Calculated properties

According to PET-OMAD-S (machine-learned potential), an In_Si center in hafnium palladium silicide HfPdSi [Pnma, no. 62] (1 in 8) has a substitution energy of 2.10 eV.
In the lab, undoped AgCuS (room-temperature orthorhombic (beta), Cmc21) shows a band gap of 0.9 eV (optical diffuse reflectance). At the DFT-HSE06 level, a Mg_Cu center in silver copper sulfide AgCuS [Cmcm, no. 63] (25% Mg) shows a calculated max. energy gap near EF of 0.580 eV and a calculated energy separation between the highest filled and lowest empty states of 0.000 eV.
According to r2SCAN+rVV10, a P_S center (2-fold site) in GePdS2Se [C2/m, no. 12] (1 in 12) has a total spin moment ms of the cell of 1 μ_B and a maximum local spin moment of 0.449 μ_B.
According to DFT-r2SCAN, a neutral W_Ti center in Ti-Ta-W compound TiTa2W5 [I4/mmm, no. 139] (32-atom cell, from the pure elements) has a defect formation energy of -0.44 eV.
According to DFT-HSE06, a Cd_Ga center in gallium aluminum antimonide GaAl5Sb6 [R3, no. 146] (1 in 4) (remark: doubtful: it includes the strain energy of another functional's geometry) has a substitution energy of 0.93 eV.
According to PBEsol+SOC, the (111) facet of rubidium ruthenium iodide Rb2RuI6 [Fm-3m, no. 225] (6.4 Å film) has a maximum local spin moment of 1.251 μ_B and a maximum absolute site-resolved orbital moment m_orb of 0.320 μ_B.
As measured, Na3BiO4 (monoclinic, P2/c) has a band gap of 2.61 eV (powder). According to DFT-PBEsol, the sodium bismuth oxide Na3BiO4 [I4/mmm, no. 139] (remark: doubtful: it relaxed to a cell whose proportions differ from the given one's by over 8%) has a calculated E_gap of 0.73 eV.
At the DFT-PBEsol level, the (100) facet of erbium iron silicide ErFe2Si2 [I4/mmm, no. 139] (3.9 Å film) shows a vacuum work function of 4.24 eV.
According to MACE-MPA-0 (machine-learned potential), Hf6MnP2 [P-62m] has a cell volume per atom of 18.0 Å³ per atom.
According to DFT (LDA), a Mn_Ni center in double perovskite Ca2NiO6W (1 in 4) (remark: doubtful: the moment doesn't fit the electron count, so bands are partly filled on this k-mesh) has a total spin moment ms of the cell of 10.6 μ_B and a maximum local spin moment of 4.190 μ_B.
According to HSEsol, B3Ba4N6Sr [Im-3m, no. 229] has a density of states within about 0.4 eV of the Fermi energy of 0.399 states/eV per atom.
According to PET-OMat-S (machine-learned potential), the niobium molybdenum aluminum carbide Nb3MoAl2C2 [P3m1, no. 156] has a frequency of the lowest Γ-point optical mode (negative values denote imaginary frequencies) of 77.15 1/cm.
At the HISS level, the (010) surface of Sc2S3 [Fddd] (5.1 Å film) shows an E_vac − E_VBM of 6.69 eV.
According to OFR2, the Ca-Rh-Zn compound CaRhZn2 [Cmcm, no. 63] (remark: doubtful: it includes the strain energy of another functional's geometry) has a formation energy of -0.39 eV per atom.
At the GAM level, the (10-10) surface of FeCo3Ni8 [P-31m] (11.0 Å film) shows a density of states within about 0.2 eV of the Fermi energy of 1.337 states/eV per atom, a degree of spin polarisation around EF of -72.44 % and a maximum local spin moment of 2.983 μ_B.
At the PET-OMAD-S (machine-learned potential) level, the Mg-Ir-Au compound Mg3IrAu2 [P4/mmm, no. 123] shows a formation energy of -0.47 eV per atom.
At the HSEsol level, a (110)-oriented slab of francium thallium chloride FrTlCl3 (about 8 Å thick, with I for the outermost Cl) shows a calculated smallest direct gap of 1.216 eV.
According to r2SCAN-L, Co substituting for Sn in Ni3Sn [P63/mmc] (1 in 6) (remark: doubtful: it includes the strain energy of another functional's geometry) has a substitution energy of 1.28 eV.
According to DFT-PBEsol, the (100) surface of LaPtInGa2 [P4/nmm] (6.6 Å film) has a density of states within about 0.2 eV of the Fermi energy of 0.549 states/eV per atom.
According to DFT-r2SCAN, a neutral Cu-on-Ga antisite (5-fold site) in La2Cu4Ga3Sn [P-4m2] (30-atom cell, from the pure elements) has a defect formation energy of 1.30 eV.
According to SCAN+rVV10, a neutral v_H center in BrH3S [R3m, no. 160] (35-atom cell) has a total spin moment ms of the cell of 0.998 μ_B and a maximum local spin moment of 0.365 μ_B.
At the PET-OMAD-S (machine-learned potential) level, the Zr-Ru-Rh compound Zr2RuRh [Amm2, no. 38] shows a formation energy of -0.67 eV per atom.
According to SG4, ordered Mg1.5Zn1.5La(11-20) [R3m, no. 160] (5.0 Å film) has a vacuum work function of 3.35 eV.
According to DFT-HSE06, the Mo-Ag compound Mo5Ag [C2/m, no. 12] has a density of states within about 0.4 eV of the Fermi energy of 0.464 states/eV per atom.
At the DFT-r2SCAN level, the (010) facet of Nb-Mo-Ru compound Nb3Mo2Ru [Cmmm, no. 65] (20.2 Å film) shows a calculated E_gap of 0.00 eV.
According to DFT (LDA), a Sn_In center in zirconium indium carbide Zr2InC [R-3m, no. 166] (1 in 7) has a density of states within about 0.4 eV of the Fermi energy of 0.335 states/eV per atom.
According to DFT (LDA), a neutral Co-on-Cl antisite (site 1 of 2) in Sc7CoCl12 [R-3] (40-atom cell) has a total spin moment ms of the cell of 0.000 μ_B and a maximum local spin moment of 0.000 μ_B.
At the DFT-r2SCAN level, a Be_Ge center (6-fold site) in spinel Ge3N4 (1 in 12) shows a substitution energy of 0.92 eV.
At the optPBE-vdW level, the (100) facet of Ti-Ni-Cu compound TiNi2Cu [Pmmn, no. 59] (4.2 Å film) (remark: doubtful: it includes the strain energy of another functional's geometry) shows a surface formation energy of 1.93 J m-2.
At the MS0 level, the Fe-Co compound Fe8Co [I4/mmm, no. 139] (remark: doubtful: it includes the strain energy of another functional's geometry) shows a formation energy of -0.05 eV per atom.
According to r2SCAN+rVV10, In substituting for Mn in MnCr2SnO6 [R3] (1 in 4) has a total spin moment ms of the cell of 9.926 μ_B and a maximum local spin moment of 4.259 μ_B.
At the DFT-r2SCAN level, AsFLaRh [P4/nmm, no. 129] shows a formation energy of -2.24 eV per atom.